Zr3TaTc4C4 (space group Pma2)
functional: a learned potential, on a structure that the potential relaxed and DFT didn't
MLIP-relaxed volume (no DFT relaxation): 13.12 Å³ per atom
MLFF formation energy E_form of the MLFF-optimised structure without DFT re-optimisation: -0.563 eV per atom
MLP-predicted formation energy with respect to competing phases for a structure relaxed by the MLP only, without DFT: 102 meV atom⁻¹

Y5AsP3 (space group R3m)
functional: a learned potential, on a structure that the potential relaxed and DFT didn't
MLIP-relaxed volume (no DFT relaxation): 24.48 Å³ per atom
MLFF formation energy E_form of the MLFF-optimised structure without DFT re-optimisation: -1.596 eV per atom
MLP-predicted formation energy with respect to competing phases for a structure relaxed by the MLP only, without DFT: 31 meV atom⁻¹

Li6SbTeI (space group Imm2)
functional: a learned potential, on a structure that the potential relaxed and DFT didn't
MLIP-relaxed volume (no DFT relaxation): 23.67 Å³ per atom
MLFF formation energy E_form of the MLFF-optimised structure without DFT re-optimisation: -1.001 eV per atom
MLP-predicted formation energy with respect to competing phases for a structure relaxed by the MLP only, without DFT: 48 meV atom⁻¹

CaAl2F8 (space group R-3)
functional: a learned potential, on a structure that the potential relaxed and DFT didn't
MLIP-relaxed volume (no DFT relaxation): 11.78 Å³ per atom
MLFF formation energy E_form of the MLFF-optimised structure without DFT re-optimisation: -3.956 eV per atom
MLP-predicted formation energy with respect to competing phases for a structure relaxed by the MLP only, without DFT: 63 meV atom⁻¹

YNiRuIrPdZn (space group P1)
functional: a learned potential, on a structure that the potential relaxed and DFT didn't
MLIP-relaxed volume (no DFT relaxation): 15.60 Å³ per atom
MLFF formation energy E_form of the MLFF-optimised structure without DFT re-optimisation: -0.299 eV per atom
MLP-predicted formation energy with respect to competing phases for a structure relaxed by the MLP only, without DFT: 265 meV atom⁻¹

ZnSnWSe5 (space group P2_1/c)
functional: a learned potential, on a structure that the potential relaxed and DFT didn't
MLIP-relaxed volume (no DFT relaxation): 28.70 Å³ per atom
MLFF formation energy E_form of the MLFF-optimised structure without DFT re-optimisation: -0.305 eV per atom
MLP-predicted formation energy with respect to competing phases for a structure relaxed by the MLP only, without DFT: 325 meV atom⁻¹

rhenium mononitride (space group Pm-3m)
functional: a learned potential, on a structure that the potential relaxed and DFT didn't
MLIP-relaxed volume (no DFT relaxation): 10.92 Å³ per atom
MLFF formation energy E_form of the MLFF-optimised structure without DFT re-optimisation: 0.112 eV per atom
MLP-predicted formation energy with respect to competing phases for a structure relaxed by the MLP only, without DFT: 138 meV atom⁻¹

BaZrN2 (space group R-3m)
functional: a learned potential, on a structure that the potential relaxed and DFT didn't
MLIP-relaxed volume (no DFT relaxation): 15.65 Å³ per atom
MLFF formation energy E_form of the MLFF-optimised structure without DFT re-optimisation: -1.292 eV per atom
MLP-predicted formation energy with respect to competing phases for a structure relaxed by the MLP only, without DFT: 151 meV atom⁻¹

Co2Te3 (space group P3m1)
functional: a learned potential, on a structure that the potential relaxed and DFT didn't
MLIP-relaxed volume (no DFT relaxation): 22.67 Å³ per atom
MLFF formation energy E_form of the MLFF-optimised structure without DFT re-optimisation: -0.085 eV per atom
MLP-predicted formation energy with respect to competing phases for a structure relaxed by the MLP only, without DFT: 157 meV atom⁻¹

Sc3Sn4B (space group Immm)
functional: a learned potential, on a structure that the potential relaxed and DFT didn't
MLIP-relaxed volume (no DFT relaxation): 20.60 Å³ per atom
MLFF formation energy E_form of the MLFF-optimised structure without DFT re-optimisation: -0.499 eV per atom
MLP-predicted formation energy with respect to competing phases for a structure relaxed by the MLP only, without DFT: 140 meV atom⁻¹

Sc2FeNi4BeB2 (space group P4/mbm)
functional: a learned potential, on a structure that the potential relaxed and DFT didn't
MLIP-relaxed volume (no DFT relaxation): 10.89 Å³ per atom
MLFF formation energy E_form of the MLFF-optimised structure without DFT re-optimisation: -0.443 eV per atom
MLP-predicted formation energy with respect to competing phases for a structure relaxed by the MLP only, without DFT: 102 meV atom⁻¹

CaPtO2 (space group Cmcm)
functional: a learned potential, on a structure that the potential relaxed and DFT didn't
MLIP-relaxed volume (no DFT relaxation): 14.50 Å³ per atom
MLFF formation energy E_form of the MLFF-optimised structure without DFT re-optimisation: -1.819 eV per atom
MLP-predicted formation energy with respect to competing phases for a structure relaxed by the MLP only, without DFT: 152 meV atom⁻¹

Ta2Ni4OsIr2Se (space group Immm)
functional: a learned potential, on a structure that the potential relaxed and DFT didn't
MLIP-relaxed volume (no DFT relaxation): 14.45 Å³ per atom
MLFF formation energy E_form of the MLFF-optimised structure without DFT re-optimisation: -0.403 eV per atom
MLP-predicted formation energy with respect to competing phases for a structure relaxed by the MLP only, without DFT: 60 meV atom⁻¹

Mn3GaB (space group Pm-3m)
functional: a learned potential, on a structure that the potential relaxed and DFT didn't
MLIP-relaxed volume (no DFT relaxation): 12.72 Å³ per atom
MLFF formation energy E_form of the MLFF-optimised structure without DFT re-optimisation: -0.073 eV per atom
MLP-predicted formation energy with respect to competing phases for a structure relaxed by the MLP only, without DFT: 205 meV atom⁻¹

Ni2TiS4 (space group Imma)
functional: a learned potential, on a structure that the potential relaxed and DFT didn't
MLIP-relaxed volume (no DFT relaxation): 16.23 Å³ per atom
MLFF formation energy E_form of the MLFF-optimised structure without DFT re-optimisation: -0.821 eV per atom
MLP-predicted formation energy with respect to competing phases for a structure relaxed by the MLP only, without DFT: 52 meV atom⁻¹

Y2TaS5 (space group Pnma)
functional: a learned potential, on a structure that the potential relaxed and DFT didn't
MLIP-relaxed volume (no DFT relaxation): 23.86 Å³ per atom
MLFF formation energy E_form of the MLFF-optimised structure without DFT re-optimisation: -1.710 eV per atom
MLP-predicted formation energy with respect to competing phases for a structure relaxed by the MLP only, without DFT: 258 meV atom⁻¹

FePd6AlB (space group P4/nmm)
functional: a learned potential, on a structure that the potential relaxed and DFT didn't
MLIP-relaxed volume (no DFT relaxation): 13.74 Å³ per atom
MLFF formation energy E_form of the MLFF-optimised structure without DFT re-optimisation: -0.401 eV per atom
MLP-predicted formation energy with respect to competing phases for a structure relaxed by the MLP only, without DFT: 54 meV atom⁻¹

Si2O3NH (space group R3m)
functional: a learned potential, on a structure that the potential relaxed and DFT didn't
MLIP-relaxed volume (no DFT relaxation): 15.33 Å³ per atom
MLFF formation energy E_form of the MLFF-optimised structure without DFT re-optimisation: -2.295 eV per atom
MLP-predicted formation energy with respect to competing phases for a structure relaxed by the MLP only, without DFT: 26 meV atom⁻¹

Sc2FeRh4AlB2 (space group P4/mbm)
functional: a learned potential, on a structure that the potential relaxed and DFT didn't
MLIP-relaxed volume (no DFT relaxation): 12.48 Å³ per atom
MLFF formation energy E_form of the MLFF-optimised structure without DFT re-optimisation: -0.901 eV per atom
MLP-predicted formation energy with respect to competing phases for a structure relaxed by the MLP only, without DFT: -3 meV atom⁻¹

YBeH2BO5 (space group Pc)
functional: a learned potential, on a structure that the potential relaxed and DFT didn't
MLIP-relaxed volume (no DFT relaxation): 8.04 Å³ per atom
MLFF formation energy E_form of the MLFF-optimised structure without DFT re-optimisation: -2.674 eV per atom
MLP-predicted formation energy with respect to competing phases for a structure relaxed by the MLP only, without DFT: 53 meV atom⁻¹

ScNi4Be8 (space group I4/mmm)
functional: a learned potential, on a structure that the potential relaxed and DFT didn't
MLIP-relaxed volume (no DFT relaxation): 9.73 Å³ per atom
MLFF formation energy E_form of the MLFF-optimised structure without DFT re-optimisation: -0.292 eV per atom
MLP-predicted formation energy with respect to competing phases for a structure relaxed by the MLP only, without DFT: 81 meV atom⁻¹

CuGa3O5 (space group P1)
functional: a learned potential, on a structure that the potential relaxed and DFT didn't
MLIP-relaxed volume (no DFT relaxation): 12.94 Å³ per atom
MLFF formation energy E_form of the MLFF-optimised structure without DFT re-optimisation: -1.832 eV per atom
MLP-predicted formation energy with respect to competing phases for a structure relaxed by the MLP only, without DFT: 170 meV atom⁻¹

gallium monotelluride (space group P2_1/c)
functional: a learned potential, on a structure that the potential relaxed and DFT didn't
MLIP-relaxed volume (no DFT relaxation): 30.99 Å³ per atom
MLFF formation energy E_form of the MLFF-optimised structure without DFT re-optimisation: -0.374 eV per atom
MLP-predicted formation energy with respect to competing phases for a structure relaxed by the MLP only, without DFT: 68 meV atom⁻¹
experimental value: GaTe (C2/m): volume 29.94 Å³/atom (diffraction), formation enthalpy -78 kJ/mol, or -0.40421 eV/atom (298 K, calorimetry)

Zn2SnSi2O7 (space group Pmn2_1)
functional: a learned potential, on a structure that the potential relaxed and DFT didn't
MLIP-relaxed volume (no DFT relaxation): 13.15 Å³ per atom
MLFF formation energy E_form of the MLFF-optimised structure without DFT re-optimisation: -2.417 eV per atom
MLP-predicted formation energy with respect to competing phases for a structure relaxed by the MLP only, without DFT: 53 meV atom⁻¹

KNaReTcO6 (space group F-43m)
functional: a learned potential, on a structure that the potential relaxed and DFT didn't
MLIP-relaxed volume (no DFT relaxation): 11.46 Å³ per atom
MLFF formation energy E_form of the MLFF-optimised structure without DFT re-optimisation: -1.764 eV per atom
MLP-predicted formation energy with respect to competing phases for a structure relaxed by the MLP only, without DFT: 50 meV atom⁻¹

Co3Pd4S2 (space group I-4m2)
functional: a learned potential, on a structure that the potential relaxed and DFT didn't
MLIP-relaxed volume (no DFT relaxation): 14.51 Å³ per atom
MLFF formation energy E_form of the MLFF-optimised structure without DFT re-optimisation: -0.107 eV per atom
MLP-predicted formation energy with respect to competing phases for a structure relaxed by the MLP only, without DFT: 164 meV atom⁻¹

LiCrHB2O6 (space group C2/c)
functional: a learned potential, on a structure that the potential relaxed and DFT didn't
MLIP-relaxed volume (no DFT relaxation): 7.08 Å³ per atom
MLFF formation energy E_form of the MLFF-optimised structure without DFT re-optimisation: -2.158 eV per atom
MLP-predicted formation energy with respect to competing phases for a structure relaxed by the MLP only, without DFT: 162 meV atom⁻¹

CuCd4O5 (space group P-1)
functional: a learned potential, on a structure that the potential relaxed and DFT didn't
MLIP-relaxed volume (no DFT relaxation): 12.15 Å³ per atom
MLFF formation energy E_form of the MLFF-optimised structure without DFT re-optimisation: -1.139 eV per atom
MLP-predicted formation energy with respect to competing phases for a structure relaxed by the MLP only, without DFT: 60 meV atom⁻¹

phosphorus(V) nitride (space group P2_1/c)
functional: a learned potential, on a structure that the potential relaxed and DFT didn't
MLIP-relaxed volume (no DFT relaxation): 10.70 Å³ per atom
MLFF formation energy E_form of the MLFF-optimised structure without DFT re-optimisation: -0.301 eV per atom
MLP-predicted formation energy with respect to competing phases for a structure relaxed by the MLP only, without DFT: 16 meV atom⁻¹
experimental value: P3N5 (Imm2): volume 9.25 Å³/atom (diffraction); P3N5 (phase not stated): formation enthalpy -298 kJ/mol

LiSi3BO8 (space group P1)
functional: a learned potential, on a structure that the potential relaxed and DFT didn't
MLIP-relaxed volume (no DFT relaxation): 11.30 Å³ per atom
MLFF formation energy E_form of the MLFF-optimised structure without DFT re-optimisation: -2.994 eV per atom
MLP-predicted formation energy with respect to competing phases for a structure relaxed by the MLP only, without DFT: 53 meV atom⁻¹

La3Al5 (space group P6_3/mmc)
functional: a learned potential, on a structure that the potential relaxed and DFT didn't
MLIP-relaxed volume (no DFT relaxation): 24.15 Å³ per atom
MLFF formation energy E_form of the MLFF-optimised structure without DFT re-optimisation: -0.403 eV per atom
MLP-predicted formation energy with respect to competing phases for a structure relaxed by the MLP only, without DFT: 109 meV atom⁻¹

NbMo2GaB4 (space group Pmmm)
functional: a learned potential, on a structure that the potential relaxed and DFT didn't
MLIP-relaxed volume (no DFT relaxation): 10.32 Å³ per atom
MLFF formation energy E_form of the MLFF-optimised structure without DFT re-optimisation: -0.494 eV per atom
MLP-predicted formation energy with respect to competing phases for a structure relaxed by the MLP only, without DFT: 49 meV atom⁻¹